Calculated properties

Calculations on SnSiO4 (C2) with HSE06 yield a theoretical minimum direct band gap of 4.860 eV.
Calculations on AuNaC2N2 (R-3) ((0001)-plane biaxial strain: -0.5%) with r2SCAN yield an effective mass of electrons of 0.25 m_e.
Calculations on BeMgTe4 (P21/c) with PBE (remark: doubtful) yield a directionally averaged hole effective mass (harmonic mean) of 0.256 m_e.
Calculations on pyrochlore Ta2Cd2O7 with MACE-MPA-0 (machine-learned potential) yield a formation energy per atom of -2.42 eV atom⁻¹.
Calculations on ZnCdSe2 (P3m1) with r2SCAN yield a directionally averaged hole effective mass (harmonic mean) of 0.302 m_e.
Calculations on SiC3 (Imm2) (+3% uniaxial deformation along [100], cell otherwise fixed) with GLLB-SC yield an effective mass of electrons of 0.44 m_e.
Calculations on CoIr3O6 (Cmmm) with PBE+U yield an a of 7.189 Å, a lattice constant b of 10.13 Å and a unit-cell parameter c of 3.165 Å.
Calculations on Tl3AsS3 (R3m) (+6.75% shear strain between [0001] and [11-20]) with PBE yield a theoretical minimum direct band gap of 0.742 eV.
With SCAN, we obtain for Pt2PdRuGe4 (Pm) a formation energy per atom of -0.57 eV atom⁻¹.
With PBE, we obtain for hexagonal MnCoGe (P63/mmc) (+1.6% biaxial strain in the (0001) plane) an a of 4.145 Å, a unit-cell parameter c of 5.082 Å, a density of 8.189 g/cc, a mean nearest-neighbor separation of 2.443 Å, a minimum distance from Mn to its nearest neighbors of 2.541 Å and a maximum first-shell bond length around manganese of 2.710 Å. In the lab, unstrained MnCoGe (P63/mmc) shows a = 4.067, c = 5.284 Å (neutron diffraction).
Calculations on Zn2Na (P6/mmm) (under 4 GPa) with PW91 yield a volume of 17.0 A^3/atom.
Calculations on Cu2O (Pn-3m) (+3% uniaxial strain along [111]) with PBE+U yield a theoretical minimum direct band gap of 0.764 eV. In the lab, unstrained Cu2O (Pn-3m) shows a band gap of 2.0 eV (0 K).
Calculations on ZnMgO2 (Cm) with PBEsol yield a volume of 11.9 A^3/atom.
With CHGNet 0.3.0 (machine-learned potential), we obtain for NaScHf2O6 (I-42m) (at 16 GPa) a volume of 11.6 A^3/atom.
Calculations on GeHfO4 (Cmmm) with PBE yield a softest optical mode frequency at q = 0 (negative if unstable) of 138.0 cm^-1, a mean high-frequency relative permittivity of 4.709 and a mean long-wavelength refractive index of 2.170.
With SevenNet-l3i5 (machine-learned potential), we obtain for Mg14SiPb (Amm2) a Voigt–Reuss–Hill shear modulus of 9.14 GPa, a Young's modulus (Voigt–Reuss–Hill average) of 25.33 GPa, an isotropic Poisson ratio (VRH) of 0.385, a polycrystalline longitudinal elastic wave velocity v_l of 4.316 km/s, a transverse acoustic velocity v_T in polycrystalline form of 1.865 km/s and a Debye temperature from elastic constants of 221.5 K.
With PBE, we obtain for Hf2ZrNbO8 (Pmm2) (-1.5% uniaxial strain along [100]) an a of 3.541 Å, a lattice constant b of 3.627 Å, a unit-cell parameter c of 10.43 Å, a density of 8.291 g/cc, a mean nearest-neighbor separation of 2.057 Å and a minimum distance from Nb to its nearest neighbors of 2.032 Å.
With PBE, we obtain for SnGe (R-3m) a formation energy per atom of 0.10 eV atom⁻¹.
With PBEsol, we obtain for Hf3GeO8 (P-43m) a volume of 10.6 A^3/atom.
Calculations on NaAgH2O2 (Pma2) with PBEsol yield a theoretical minimum direct band gap of 1.357 eV.
With PBE, we obtain for GaAlAs2 (P3m1) (at 0.5 GPa) a volume of 23.5 A^3/atom.
With PBE+U, we obtain for Fe2Sr3O5 (Immm) a theoretical lowest unoccupied minus highest occupied band energy on the Brillouin-zone sampling grid (can exceed the band gap, 0 if smaller than 0.1 eV) of 1.56 eV.
With r2SCAN, we obtain for Al8Cu3Ir (C222) ((001)-plane biaxial strain: +3%) a volume of 15.2 A^3/atom.
With r2SCAN, we obtain for RuHfSi (F-43m) (under 16 GPa) a N(E) within ~0.2 eV of E_F of 1.138 states/eV per atom and an average v_F of 3.436 10⁵ m/s.
With EAM (force field), we obtain for AlCu7 (R-3m) ((11-20)-plane biaxial strain: -1.6%) an energy difference ΔE with respect to the unstrained lattice of 4.925 meV atom⁻¹ and an avg. in-plane stress (+ = tension) of -4.094 GPa.
With LDA, we obtain for MnSe2 (Pa-3) ((001)-plane biaxial strain: +3%) (remark: not the ground state) a N(E) within ~0.4 eV of E_F of 0.916 states/eV per atom, a spin polarization ratio near the Fermi energy of -75.42 % and a largest local spin magnetic moment μ_spin of 1.294 μB. Measurements on unstrained MnSe2 (cubic, Pa-3) find an ordered moment of 5 μB (for Mn, 4.2 K).
With SevenNet-0 (machine-learned potential), we obtain for MgAl2ZrO6 (P4/mmm) a volume of 9.8 A^3/atom.
Calculations on AlGa5N6 (R3) with PBEsol yield an effective mass of electrons of 0.20 m_e.
With r2SCAN, we obtain for GaIn2PAs2 (P3m1) a Debye temperature from elastic constants of 288.3 K.
With PBE, we obtain for In2PAs (I-42d) (+1.5% uniaxial strain along [001]) an average transverse strain of -0.517 %.
Calculations on Bi2MnTe4 (R-3m) (ε_biax = +3% in the (0001) plane, all other strains zero) with rev-vdW-DF2 yield a net magnetization of 0.71 μ_B/atom.
Calculations on MoWN2 (P3m1) with PET-OMat-S (machine-learned potential) yield a softest optical mode frequency at q = 0 (negative if unstable) of 84.92 cm^-1.